Formula, Symmetry, Case, Theory, Remark, Result, observed
CdMnTa₂O₇, "Ima2, orthorhombic", -, r2SCAN meta-GGA, -, "computed E_g sampled on the k-grid (possibly larger than the full-zone gap, set to 0 when less than 0.1 eV) 1.85 eV", -
Ga2SeS, P-6m2, -1.6% uniaxial strain along [1-100], PBE+D3(BJ), -, computed minimum direct energy gap 1.130 eV, -
Ta₆WB₇, "C2/m, monoclinic", -, MACE-MPA-0 (machine-learned potential), -, "isotropic shear modulus μ (Hill approximation) 209.7 GPa; Hill Young's modulus E_H 520.4 GPa; ν (Hill average) 0.241; longitudinal wave speed c_L in a polycrystal 6.789 km s⁻¹; speed of sound (shear waves, polycrystal) 3.967 km s⁻¹; θ_D from the mean sound velocity 572.5 K", -
titanium monosilicide (TiSi), "Cmmm, orthorhombic", -, DFT (PBEsol), -, average DOS within approximately ±0.2 eV of the Fermi level 0.566 states/eV per atom; average Fermi velocity 4.460 10⁵ m/s, -
Si2GeSn, P3m1, -, DFT (PBE), -, lowest optical-branch frequency at the BZ center (negative for an imaginary mode) 62.95 cm^-1, -
TaVO₅, "Pnma, orthorhombic", -1.2% equibiaxial strain in (001), r2SCAN meta-GGA, doubtful, hole effective mass m_h* harmonically averaged over directions 1.936 m₀, -
InGa₂NAs₂, "P3m1, trigonal", -, PET-OMAD-S (machine-learned potential), -, isotropic shear modulus μ (Hill approximation) 21.46 GPa; Hill Young's modulus E_H 58.55 GPa; elastic stiffness constant C11 88.91 GPa; elastic stiffness constant C12 65.97 GPa; elastic stiffness constant C13 46.56 GPa; elastic stiffness constant C33 161.7 GPa, -
zirconium germanate (ZrGeO₄), "P2₁/c, monoclinic", -, DFT-LDA, doubtful: the result may have an error that comes from the set-up or the analysis, average electron effective mass 0.76 m₀, -
HfSiO4, F-43m, -, r2SCAN meta-GGA, -, computed band gap 5.4 eV, HfSiO4 (amorphous): band gap = 6.0 eV
scandium tantalate (ScTaO₄), "Cmmm, orthorhombic", -2.4% equibiaxial strain in (001), DFT (PBE), without LO-TO splitting, top zone-centre optical mode 837 cm^-1, -
HgBe₃S₄, "P3m1, trigonal", -, SevenNet-0 (machine-learned potential), -, mean atomic volume 17 Å3/atom, -
Hg₃SeTe₂, "P3m1, trigonal", lattice fixed to that of Cd₃SeTe₂, DFT-LDA, without LO-TO splitting, top zone-centre optical mode 174 cm^-1, -
Y₂TaNbO₈, "C2, monoclinic", -, r2SCAN meta-GGA, -, hole effective mass m_h* harmonically averaged over directions 1.829 m₀, -
Ba₃CoNbO₇, "Aea2, orthorhombic", -, PBE+U, -, mean atomic volume 16 Å3/atom, -
Cr₂OTeI₂, "Pmm2, orthorhombic", -, r2SCAN+rVV10, -, mean atomic volume 26 Å3/atom, -
SnGe₃O₈, "C2, monoclinic", -, DFT (PBEsol), -, "⟨d_NN⟩ (Ge site, 4-fold coordination) 1.758 Å", -
Al₂NP, "P3m1, trigonal", +1.5% equibiaxial strain in (0001), DFT (PBE), -, mean atomic volume 16 Å3/atom, -
WMoSe4, P-6m2, +2.4% biaxial strain in the (0001) plane, HSE06 hybrid DFT, -, computed minimum direct energy gap 1.613 eV, "unstrained WMoSe4 (alloy, P63/mmc): smallest direct gap = 1.56 eV (optical absorption at room temperature)"
RuNiSi₄, "R-3m, rhombohedral", at p = 2.5 GPa, PET-OMat-S (machine-learned potential), -, mean atomic volume 14 Å3/atom, -
RuCoAl2, P4/mmm, +6.75% shear strain between [110] and [001], MACE-MPA-0 (machine-learned potential), -, strain energy 21.41 meV per atom; shear stress 8.087 GPa, -
BaSrHfTiO6, F-43m, at 5 GPa, SevenNet-0 (machine-learned potential), -, mean atomic volume 13 Å3/atom, -
Pb3SSe2, C2/m, +2.4% biaxial strain in the (001) plane, SevenNet-0 (machine-learned potential), -, strain energy 5.169 meV per atom; avg. in-plane stress (+ = tension) 1.188 GPa, -
zinc-blende cadmium sulphide, "F-43m, cubic", -0.75% equibiaxial strain in (110), PET-OMat-S (machine-learned potential), -, strain energy 0.778 meV per atom; avg. in-plane stress (+ = tension) -0.636 GPa, -
HfTi, "R-3m, rhombohedral", -, PW91, doubtful: it includes the strain energy of another functional's geometry, relative total energy (C2 phase taken as zero) 93.50 meV per atom, -